Q: What does r²SCAN give for V5Na3O12 (space group C2/c, No. 15)?
A: The volume per atom is 13.4 Å³/atom.

Task: estimate the r2SCAN+rVV10 result for TiPaSe4 (space group P2/m, No. 10).
Answer: ΔE_f -1.40 eV per atom

Task: estimate the r²SCAN result for TiAgO3 (space group Pbcm, No. 57) (remark: the magnetic order is undecided).
Answer: net spin moment 0.00 Bohr magnetons per atom

Task: estimate the r2SCAN+rVV10 result for ZnIn2S4 (ZIS) (space group R-3m, No. 166) (without spin polarization).
Answer: volume per atom 23.3 Å³/atom
In experiments on ZnIn2S4 (R3m), the volume is 22.90 Å³/atom (diffraction).

Q: What does r2SCAN+U give for GaMoO9P2 (space group P4cc, No. 103)?
A: The ΔE_f is -2.32 eV per atom.

Task: estimate the PBE result for KYF4 (space group P4/mmm) (no spin).
Answer: ρ 3.59 g cm⁻³ and atomization energy per atom 5.31 eV per atom
As measured, KYF4 (trigonal, P31) has a density of 3.49 g/cm³ (300 K).

Task: estimate the PBE result for BaNiF2 (space group Fm-3m) (no spin).
Answer: ΔE_f -1.65 eV per atom

Task: estimate the r²SCAN result for Sc2C (discandium carbide) (space group R-3m, No. 166).
Answer: ΔE_f -0.58 eV per atom

Task: estimate the r²SCAN result for Ni2FeNb2Ta4 (space group I4/mcm, No. 140).
Answer: net spin moment 0.00 Bohr magnetons per atom

Q: What does r2SCAN+U give for Li2Fe4O7 (space group P21)?
A: The calculated energy band gap is 2.64 eV.

Task: estimate the PBE0 result for Engel's salt (KMgH9C2O10).
Answer: calculated lowest direct bandgap 7.59 eV, ρ 1.96 g cm⁻³ and energy relative to competing phases 11 meV atom⁻¹

Q: What does r²SCAN give for Ba2ZrSnO6 (space group Fm-3m)?
A: The net spin moment is 0.00 Bohr magnetons per atom.

Q: What does r²SCAN give for Mg4Li5SiAs3 (space group P-42m, No. 111)?
A: The calculated energy band gap is 0.90 eV.

Q: What does PBE give for Cu2Gd (space group P6/mmm, No. 191)?
A: The volume per atom is 19.0 Å³/atom.

Q: What does r²SCAN give for chalcopyrite BeSiAs2?
A: The elastic shear modulus is 63.9 GPa and the modulus of elasticity is 153 GPa.

Task: estimate the HSE06 result for K3AsO4 (space group I-42m, No. 121).
Answer: volume per atom 19.0 Å³/atom
As measured, K3AsO4 (Cccm) has a volume of 15.93 Å³/atom (diffraction).

Q: What does r²SCAN give for NaB2AsO6 (space group P43212, No. 96)?
A: The ΔE_f is -2.03 eV per atom.

Q: What does RPBE give for alpha-sodium hydroxide (space group Cmcm, No. 63) (compare: structure)?
A: The V_0 (RPBE) is 14.84 Å³/atom and the formation energy computed using the RPBE functional is -1.234 eV per atom.
Experiment gives NaOH (Cmcm) a formation enthalpy of -427 kJ/mol, or -1.48 eV/atom (298 K). Experiment gives NaOH (P21/m) a volume of 10.98 Å³/atom (diffraction).

Q: What does r²SCAN give for Zr3Np2Si4 (space group P63/mcm, No. 193)?
A: The volume per atom is 19.2 Å³/atom.

Q: What does r2SCAN+U give for FeOCl2 (space group P1, No. 1)?
A: The ρ is 2.65 g cm⁻³ and the energy relative to competing phases is -8 meV atom⁻¹.

Q: What does r2SCAN+rVV10 give for alpha-selenium dioxide?
A: The volume per atom is 14.5 Å³/atom.
When SeO2 (P42/mbc) is measured, the volume is 14.58 Å³/atom (139 K, diffraction).

Q: What does r²SCAN give for TiO2 (space group I4/mmm)?
A: The ΔE_f is -3.21 eV per atom.
Measurements on TiO2 (P42/mnm) find a formation enthalpy of -943.9 kJ/mol (298 K, CODATA review of thermochemical data).

Task: estimate the r²SCAN result for Cs2CoVCl6 (space group Pmma).
Answer: largest atomic magnetic moment 2.59 Bohr magnetons, volume magnetization μ_0M 0.00 T and FM stabilisation energy against the most favourable competing order -37 meV per magnetic atom

Task: estimate the PBE result for TbB2 (terbium diboride) (space group P6/mmm, No. 191).
Answer: volume per atom 12.3 Å³/atom
Experimentally, it has a volume of 12.20 Å³/atom (diffraction).